Calculated properties

[PBEsol] Fr2RbH3 (I4/mmm, no. 139): static relative permittivity = 11.6
[PBEsol] Rb2ZrF4Cl2 (C2/m, no. 12), at the lattice parameters of Rb2TiF4Cl2: static relative permittivity = 7.0
[r2SCAN+D3(BJ)] SrO (P63/mmc, no. 194), initialized in the wurtzite phase: static relative permittivity = 9.2 [expt.: SrO (NaCl type, Fm-3m): static permittivity = 13.2]
[r2SCAN] Rb2Sc2F4Br3Cl (I4mm, no. 107), biaxial ε_∥ = -1.5%, (001) plane: static relative permittivity = 6.9
[PBEsol] In2Al3As3P2 (R3m, no. 160), 1.5 GPa: static relative permittivity = 12.3
[PBEsol] TlIO3 (R3m, no. 160): static relative permittivity = 24.5
[PBEsol] Rb4SeTe (R-3m, no. 166), biaxial ε_∥ = -3.6%, (11-20) plane: static relative permittivity = 6.0
[PBEsol] GaSbTeO6 (P312, no. 149) (remark: doubtful): static relative permittivity = 18.8
[PBEsol] YCd2SbO6 (R3, no. 146): static relative permittivity = 16.6
[PBEsol] Cs3F2Br (P-3m1), -4.5% biaxial strain in the (10-10) plane: static relative permittivity = 8.8
[PBEsol] wurtzite SiC, biaxial ε_∥ = +2.4%, (11-20) plane: static relative permittivity = 10.9 [expt.: unstrained SiC (hexagonal, P63mc): static permittivity = 10.32 (300 K)]
[r2SCAN] Al4NAs2Sb (I-42m, no. 121), 0.5 GPa: static relative permittivity = 12.4
[r2SCAN] RbCuS (Cmcm, no. 63): static relative permittivity = 5.5
[PBEsol] Mg2CdZnTe4 (P-4m2, no. 115), biaxial ε_∥ = +2%, (110) plane: static relative permittivity = 9.9
[PBEsol] Mg2Cd2ZnTe5 (Imm2) (remark: doubtful): static relative permittivity = 10.0
[r2SCAN+D3(BJ)-ATM] Mg3ScGaO6 (R3m): static relative permittivity = 11.0
[r2SCAN] CsK2YNb2O8 (P-3m1, no. 164): static relative permittivity = 10.1
[r2SCAN] NaAg2BiBrCl5 (P1, no. 1): static relative permittivity = 11.0
[PBEsol] TiSiO4 (Cmmm, no. 65) (remark: doubtful): static relative permittivity = 129.8 [expt.: Ti0.5Si0.5O2 (alloy): static permittivity = 23 (sol-gel film calcined at 600 C, 0.5 kHz to 13 MHz, approximate)]
[r2SCAN] Zn2Ge2PAs3 (C2) (remark: doubtful): static relative permittivity = 14.2
[r2SCAN] BaSrSn2N4 (I-4), +0.5% uniaxial strain along [110]: static relative permittivity = 16.1
[PBEsol] 3R-CuAlO2: static relative permittivity = 9.5 [expt.: static permittivity = 9.3 (single crystal, in the basal plane, infrared reflectance and fringe fit)]
[PBEsol] AlGa3O6 (Pc): static relative permittivity = 15.7
[r2SCAN+D3(BJ)] ZrO2 (P42/nmc, no. 137), +1.5% shear, axes [100] and [001]: static relative permittivity = 47.8 [expt.: unstrained ZrO2 (tetragonal, P42/nmc): static permittivity = 26 (ceramic, 298 K, at 100 kHz)]
[PBEsol] Ga2AlBP4 (Amm2), -3% uniaxial strain along [010] (remark: doubtful): static relative permittivity = 12.1
[r2SCAN] BeCu2SiS4 (I-42m, no. 121), biaxial ε_∥ = +3%, (100) plane: static relative permittivity = 8.8
[PBEsol] Al4SiGe3P4 (Cm, no. 8), biaxial ε_∥ = -2%, (001) plane (remark: doubtful): static relative permittivity = 12.6
[PBEsol] AlGa3CO4 (Cc): static relative permittivity = 7.4
[r2SCAN] LiNbO3-type ZnTiO3 (R3c): static relative permittivity = 33.5 [expt.: ZnTiO3 (R-3): static permittivity = 21 (ceramic, at microwave frequency)]
[r2SCAN] Sc2MgO4 (R3m, no. 160): static relative permittivity = 18.6
[LDA+U] Cu3VSe3Te (R3m, no. 160) (remark: doubtful): static relative permittivity = 9.1
[r2SCAN] BaTeI (Immm, no. 71): static relative permittivity = 7.5